Calculated properties

optB88-vdW gives hexagonal Ni2Cu3Al3 (P-62m) a mean atomic volume of 12.7 Å3/atom. PET-OMat-S (machine-learned potential) predicts that monoclinic Pd2B (C2/m) has a mean atomic volume of 12.2 Å3/atom. As measured, Pd2B (Pnnm) has a volume of 12.47 Å³/atom (diffraction). vdW-DF3-opt2 predicts that trigonal CsSrInI6 (P312) (remark: doubtful: it relaxed to a cell whose proportions differ from the given one's by over 8%) has a mean atomic volume of 49.6 Å3/atom. PET-MAD-S 1.6 (machine-learned potential) predicts that trigonal GaAl5N4P2 (P3m1) has a mean atomic volume of 13.2 Å3/atom. PET-MAD-S 1.6 (machine-learned potential) predicts that HfTiSi2S8 (I-4m2) has a mean atomic volume of 20.3 Å3/atom. r2SCAN gives tetragonal Zn4SeS2Te (I-4) (biaxially strained by -2% in the (100) plane) a mean atomic volume of 22.0 Å3/atom. rVV10 gives triclinic RhO2F6 (P-1) (at 4 GPa) a mean atomic volume of 11.6 Å3/atom. In the lab, RhO2F6 (P-1) at ambient pressure shows a volume of 12.90 Å³/atom (diffraction). r2SCAN+D3(BJ) predicts that TiS2 (P63mc) (+2.4% biaxial strain in the (0001) plane) has a mean atomic volume of 20.1 Å3/atom. When unstrained TiS2 (C2/m) is measured, the volume is 39.12 Å³/atom (diffraction). LDA gives hexagonal gallium monosulfide a mean atomic volume of 20.7 Å3/atom. In experiments on it, the volume is 21.57 Å³/atom (diffraction). r2SCAN predicts that orthorhombic PdSe2F (C2221) has a mean atomic volume of 19.1 Å3/atom. PBEsol predicts that rhombohedral In5N2As3 (R3m) (at 3 GPa) has a mean atomic volume of 21.7 Å3/atom. HISS gives monoclinic In2BNP2 (Cm) (-2.25% [001] uniaxial strain) a mean atomic volume of 16.5 Å3/atom. r2SCAN predicts that cubic CdZrIrNi (F-43m) has a mean atomic volume of 16.3 Å3/atom. N12 predicts that L10 AuCu (P4/mmm) has a mean atomic volume of 14.5 Å3/atom. In experiments on it, the volume is 14.39 Å³/atom (diffraction). HSE06 predicts that rhombohedral Zr2CrFe3 (R-3m) (remark: not the ground state; doubtful) has a mean atomic volume of 16.7 Å3/atom. r2SCAN+D3(BJ) predicts that trigonal MoBr6 (P-31m) (at 4.5 GPa) has a mean atomic volume of 24.8 Å3/atom. r2SCAN gives tetragonal Ni3Pb (I4/mmm) a mean atomic volume of 13.3 Å3/atom. HSE06 predicts that trigonal BaLaZn2Ge2 (P-3m1) has a mean atomic volume of 25.5 Å3/atom. r2SCAN predicts that tetragonal TiZr2Zn3 (P4/mmm) has a mean atomic volume of 17.3 Å3/atom. optPBE-vdW predicts that rhombohedral BSiPN4 (R3) (biaxially strained by +3% in the (10-10) plane) has a mean atomic volume of 12.5 Å3/atom. HSE12s predicts that BaPtGaSn2 (Fmm2) has a mean atomic volume of 25.1 Å3/atom. r2SCAN-L predicts that tetragonal HfNi2Si2 (I4/mmm) has a mean atomic volume of 13.4 Å3/atom. r2SCAN gives rocksalt aluminium nitride (biaxially strained by -2% in the (110) plane) a mean atomic volume of 7.9 Å3/atom. Measurements on unstrained AlN (P63mc) find a volume of 10.43 Å³/atom (diffraction). LDA predicts that Sn7C3 (Imm2) has a mean atomic volume of 21.3 Å3/atom. r2SCAN+rVV10 predicts that AgNi2AlO4 (I-42m) has a mean atomic volume of 11.5 Å3/atom. HSE06 gives rhombohedral Cd3HgSb4As4 (R3m) a mean atomic volume of 25.6 Å3/atom. PET-MAD-S 1.6 (machine-learned potential) gives cubic SnF3 (Fm-3m) a mean atomic volume of 20.9 Å3/atom. r2SCAN predicts that Hf3ZrN4 (P4/mmm) has a mean atomic volume of 11.7 Å3/atom. PET-OMAD-S (machine-learned potential) predicts that hexagonal Ga2N (P63mc) has a mean atomic volume of 12.5 Å3/atom. r2SCAN predicts that LiZrNO (Pmmn) has a mean atomic volume of 10.9 Å3/atom. HSE06 gives tetragonal ScRhPt2 (P4/mmm) a mean atomic volume of 15.3 Å3/atom. r2SCAN gives tetragonal MgMnNi4Au2N2 (I4/mmm) (remark: not the ground state) a mean atomic volume of 11.7 Å3/atom.